At the PBEsol level, Fe5Co2Pd2Ni [Amm2] (-2% uniaxial strain along [100]) shows a net magnetization of 1.83 μB/atom. At the PBE+D3(BJ) level, Mo3WS8 [Pmm2] (+0.8% biaxial strain in the (010) plane) shows a harmonic mean of the directional hole effective masses of 0.669 m_e, an E_strain of 1.784 meV atom⁻¹ and a mean in-plane stress σ∥ (positive = tensile) of 2.239 GPa. According to GFN1-xTB (tight binding), GeSi2N4 [Pm] has an atomic volume of 11.8 Å³/atom. According to HSE06@PBE, GeSi2O6 [C222] (+2% axial strain in the [001] direction) has a calculated smallest valence-to-conduction band gap at the same k-point of 6.519 eV. At the PBEsol level, HgSbSe2 [R-3m] shows a calculated band gap Eg of 0.00 eV. According to MACE-MPA-0 (machine-learned potential), ordered InAl0.5Ga0.5Te3 [P1] has a bulk modulus B0 of 21 GPa. According to PBE, SnCSi6 [P-42m] (+1.5% uniaxial strain along [001]) has an atomic volume of 19.1 Å³/atom. According to PBEsol, Co6ZrSiGe5 [P6mm] has an atomic volume of 12.6 Å³/atom. At the PBEsol level, Pb3C2Ge [Cmc2_1] shows an a-axis length of 3.647 Å, a unit-cell parameter b of 23.99 Å, a cell length c of 5.979 Å, a ρ of 9.122 g/cm^3, a mean nearest-neighbour (NN) spacing of 2.366 Å and a minimum first-shell distance around C of 2.259 Å. At the PBEsol level, Cd3In2GeO8 [Cm] shows an atomic volume of 13.6 Å³/atom. At the PET-OMat-S (machine-learned potential) level, MnPtNi2 [Pmmm] shows a Hill-averaged shear modulus GH of 75.39 GPa, a polycrystalline Young's modulus (Hill) of 196.0 GPa, a Hill-averaged Poisson ratio of 0.300, a speed of sound (longitudinal, polycrystalline) of 4.688 km s⁻¹, an isotropic aggregate VS of 2.506 km s⁻¹ and a Debye temperature from elastic constants of 357.1 K. At the MACE-MPA-0 (machine-learned potential) level, Hf5CrN6 [P4/mmm] (remark: without LO-TO splitting) shows a maximum zone-center phonon frequency (no LO-TO splitting) of 582 1/cm. According to r²SCAN, Ag3CuBr4 [R-3m] has an effective mass of electrons of 0.21 m_e. At the PBEsol level, FeCO3 [R-3c] (fixed CoCO3 cell) shows a net magnetization of 0.80 μB/atom. At the GFN1-xTB (tight binding) level, famatinite Ga0.75Al0.25As (+3% [100] uniaxial strain, lateral dimensions fixed) shows an E_strain of 5.166 meV atom⁻¹ and a stress along the uniaxial loading direction (positive for tension) of 2.367 GPa. At the SevenNet-l3i5 (machine-learned potential) level, Hf2TiCN2 [P3m1] shows a Hill-averaged shear modulus GH of 131.8 GPa, a polycrystalline Young's modulus (Hill) of 332.6 GPa, a C11 of 414.2 GPa, a C12 of 164.9 GPa, a C13 of 142.7 GPa and a C33 of 369.4 GPa. At the MACE-MPA-0+D3(BJ) (machine-learned potential) level, AlBN2 [P3m1] shows an atomic volume of 8.1 Å³/atom. At the optB88-vdW level, a sheet of ZrSnSe4 (+1% uniaxial strain in its plane, at right angles to a shortest lattice vector) shows a D(E) averaged from about 0.2 eV below to about 0.2 eV above EF of 0.228 states/eV per atom, an E_strain of 0.415 meV atom⁻¹ and a σ2D (uniaxial, tensile positive) of 0.443 N/m. According to PBEsol, ordered Si0.5Sn0.5 [Fm-3m] has a D(E) averaged from about 0.2 eV below to about 0.2 eV above EF of 0.532 states/eV per atom and a mean magnitude of the group velocity on the Fermi surface of 13.00 10⁵ m/s. According to rev-vdW-DF2, GeSb2Se2Te2 [R3m] has an a-axis length of 4.159 Å, a cell length c of 39.99 Å, a ρ of 6.066 g/cm^3 and a mean nearest-neighbour (NN) spacing of 2.878 Å. According to PBE, Pb6SnSe7 [I4/mmm] (+1% axial strain in the [001] direction) has a ⟨ε⊥⟩ of -0.093 %. At the r²SCAN level, YGaN2 [P3m1] shows a direction-averaged optical dielectric constant of 6.564. According to PET-MAD-S 1.6+D3(BJ) (machine-learned potential), ordered AgIn0.5Ga0.5Te2 [I-4] has an atomic volume of 31.8 Å³/atom. According to PBEsol, Cr4CN3 [Pm-3m] (remark: not the ground state) has a heat of formation of -0.35 eV/atom. At the PBEsol level, C2Ge5Si5 [P3m1] shows a D(E) averaged from about 0.4 eV below to about 0.4 eV above EF of 0.135 states/eV per atom. According to HSE06, In4Al2As5Sb [P1] has a calculated band gap Eg of 0.52 eV. At the PBE level, CsYCdSe3 [Cmcm] ((010) biaxial strain, ε = +2%) shows an E_strain of 4.898 meV atom⁻¹ and a mean in-plane stress σ∥ (positive = tensile) of 1.232 GPa. According to PBE, Mg2FeH6 [Fm-3m] (remark: without LO-TO splitting) has a maximum zone-center phonon frequency (no LO-TO splitting) of 1915 1/cm. In experiments on it, the highest zone-centre phonon is 1873 cm⁻¹ (Raman and inelastic neutron scattering). At the r²SCAN level, KBiHf2O6 [Fm-3m] (remark: doubtful) shows an effective mass of electrons of 0.28 m_e. At the PBE level, VNb2TaO8 [P2/m] (-1% axial strain in the [100] direction) shows a longest V bond length in the first coordination shell of 2.033 Å and a ⟨ε⊥⟩ of 0.884 %. At the PBE level, cubic La2O3 shows a ρ of 5.808 g/cm^3, a mean nearest-neighbour (NN) spacing of 2.432 Å, an a-axis length of 11.42 Å and a ⟨d⟩ from the La site to its 6 NNs of 2.456 Å. Experimentally, it has a density of 5.898 g/cm³ (cubic) and a = 11.4 Å (Mn2O3 type, low-temperature form). According to PBE+D3(BJ), HfNCl [R-3m] (+1% biaxial strain in the (0001) plane) has an εzz (z normal to the (0001) plane) of -0.735 %.